{"compound": "Ga₃P₂As", "space_group": "P3m1", "method": "HSEsol", "computed Eg [eV]": 2.0}
{"compound": "SnCdTeSe", "space_group": "P6̄m2", "method": "rev-vdW-DF2", "computed Eg [eV]": 0.0}
{"compound": "anatase HfO₂", "space_group": "I4₁/amd", "method": "LDA", "computed Eg [eV]": 4.3, "measured": "HfO2 (phase not stated): band gap = 6.0 eV (gate dielectric)"}
{"compound": "Cd2HgZn3S6", "space_group": "P3m1", "system": "on the lattice of Mg2HgZn3S6", "method": "HSE06@PBE", "computed Eg [eV]": 1.9}
{"compound": "MoWSe₂Te₂", "space_group": "P3m1", "method": "GW (G0W0 from PBE)", "remark": "doubtful", "computed Eg [eV]": 0.8}
{"compound": "BN", "space_group": "P6̄m2", "system": "-1.5% isotropic strain within the (0001) plane", "method": "HSE06@PBE", "computed Eg [eV]": 5.7, "measured": "unstrained BN (P-6m2): optical gap = 6.04 eV (deep-UV cryogenic micro-photoluminescence of the exciton)"}
{"compound": "PbScPCl₂", "space_group": "P6̄m2", "method": "r²SCAN+rVV10", "computed Eg [eV]": 1.1}
{"compound": "Pb₃Si₃P₈", "space_group": "P6̄", "system": "same cell size and shape as Ge₃Si₃P₈", "method": "PBEsol", "computed Eg [eV]": 0.0}
{"compound": "LuScSi2O7", "space_group": "C2", "method": "PBE0", "computed Eg [eV]": 7.4}
{"compound": "Rh4SnAs", "space_group": "R-3m", "method": "PBE", "computed Eg [eV]": 0.0}
{"compound": "LaLiSb₂O₇", "space_group": "I4̄m2", "system": "-3% isotropic strain within the (001) plane", "method": "SCAN", "computed Eg [eV]": 1.1}
{"compound": "matlockite-type BaFCl", "method": "GW (G0W0 from PBE)", "computed Eg [eV]": 8.2}
{"compound": "BaPt₂Se₃ (barium platinum selenide)", "space_group": "P4₁2₁2", "system": "same cell size and shape as BaPt₂S₃", "method": "HSE06@PBE", "computed Eg [eV]": 1.8}
{"compound": "CaH₂GeO₄", "space_group": "I4̄2d", "system": "at a pressure of 6 GPa", "method": "LDA", "computed Eg [eV]": 4.4}
{"compound": "B2 RhIn", "system": "same cell size and shape as ZrRh", "method": "vdW-DF-C09", "computed Eg [eV]": 0.0}
{"compound": "Rb₃Na₂Br₅ (rubidium sodium bromide)", "space_group": "I4/mmm", "system": "at a pressure of 4 GPa", "method": "SCAN", "computed Eg [eV]": 4.9}
{"compound": "MoO₃ (molybdenum oxide)", "system": "free-standing 2D crystal", "method": "PBE", "computed Eg [eV]": 1.9}
{"compound": "TlI", "space_group": "Fm-3m", "system": "+1% biaxial strain in the (001) plane", "method": "WC", "computed Eg [eV]": 2.2, "measured": "unstrained TlI (Cmcm): band gap = 2.8 eV"}
{"compound": "SnHfSi₂O₈", "space_group": "Pm", "system": "+3% isotropic strain within the (001) plane", "method": "HSE06@PBE", "computed Eg [eV]": 4.2}
{"compound": "SrSnO3", "space_group": "P4/mmm", "system": "on the lattice of SrTiO3", "method": "WC", "computed Eg [eV]": 3.1, "measured": "unstrained SrSnO3 (orthorhombic perovskite, Pnma): band gap = 4.27 eV (indirect)"}
{"compound": "CuAu-ordered GaInP₂", "method": "HSEsol", "computed Eg [eV]": 1.8, "measured": "GaInP2 (phase not stated): band gap = 1.86 eV (lattice-matched to GaAs; varies with ordering)"}
{"compound": "Tl₂InI₃ (thallium indium iodide)", "space_group": "Cmmm", "system": "at a pressure of 4.5 GPa", "method": "LAK", "computed Eg [eV]": 0.5}
{"compound": "SnSi₄Ge₅", "space_group": "Imm2", "system": "+2% isotropic strain within the (001) plane", "method": "HSE06@PBE", "computed Eg [eV]": 0.7}
{"compound": "AgMgHBr2", "space_group": "P2/m", "method": "PBEsol0", "computed Eg [eV]": 4.2}
{"compound": "Mg3RuC4", "space_group": "Immm", "method": "PBEsol", "computed Eg [eV]": 0.0}
{"compound": "In₃GaP₄ (indium gallium phosphide)", "space_group": "Cm", "system": "ε_[001] = +0.5%, uniaxial", "method": "PBEsol", "computed Eg [eV]": 0.6, "measured": "In0.75Ga0.25P (P63mc): band gap = 1.6 eV (nanostructure, 10 K, photoluminescence assigned to band-to-band emission)"}
{"compound": "zinc-blende BeS", "space_group": "F-43m", "method": "HSE06@PBE", "computed Eg [eV]": 4.1, "measured": "band gap = 5.5 eV"}
{"compound": "CoAuCu2Sn4", "space_group": "P2/m", "system": "-3% biaxial strain in the (001) plane", "method": "LDA", "computed Eg [eV]": 0.0}
{"compound": "MgAl3B8", "space_group": "Pmmm", "method": "LDA", "computed Eg [eV]": 0.0}
{"compound": "SnS₂ (tin sulfide)", "space_group": "I4̄2d", "method": "GW (G0W0 from PBE)", "computed Eg [eV]": 2.9, "measured": "SnS2 (phase not stated): band gap = 2.18 eV (bulk)"}
{"compound": "SnGeSeTe", "space_group": "Pmn21", "system": "+2% uniaxial strain along [001], other dimensions held", "method": "TASK", "computed Eg [eV]": 0.9}
{"compound": "LiF", "space_group": "Fm-3m", "system": "at 5 GPa", "method": "PBE", "computed Eg [eV]": 9.2, "measured": "LiF (Fm-3m) at ambient pressure: band gap = 14.0 eV (approximate value)"}